{"formula": "CsAu2As", "sg": "R-3m", "xc": "r2SCAN", "net magnetization [μ_B/atom]": 0.00}
{"formula": "cubic NNi₃Sn", "sg": "Pm3̄m, cubic", "xc": "r2SCAN", "ΔH_f [eV atom⁻¹]": -0.01}
{"formula": "tetragonal Pt₂Si₂Y", "sg": "P4/nmm, tetragonal", "case": "compare: elements", "xc": "LDA", "DFT-LDA bandgap E_g [eV]": 0.00, "experimental value": "band gap = 0 eV (a metal, no gap)"}
{"formula": "MnF4", "sg": "Cmce", "xc": "r2SCAN+rVV10", "maximum local magnetic moment [Bohr magnetons]": 2.28, "saturation magnetic polarisation J_s [T]": 0.00, "lowest energy among non-FM spin configurations, referenced to FM [meV per magnetic atom]": -10}